Simulation summary

Compound & Space group & Case & Method & Result & observed \\
\hline
Si2GeSn & P3m1 & - & DFT (PBEsol) & volume 24.0 Å^3/atom & - \\
orthorhombic CdVO$_{3}$ & Cmcm & started as Cmc21 & DFT-LDA & magnetization M 0.18 Bohr magnetons per atom & CdVO3 (Pnma): net moment 0.2 μB/atom (roughly, at 2 K, by SQUID magnetometry, on a polycrystal) \\
rhombohedral LiInNF & R3m & - & PBE+D3(BJ) & electron effective mass 0.22 m_0 & - \\
trigonal Ti$_{2}$W$_{2}$AlC$_{3}$ & P3m1 & - & WC & calculated energy gap 0.00 eV & - \\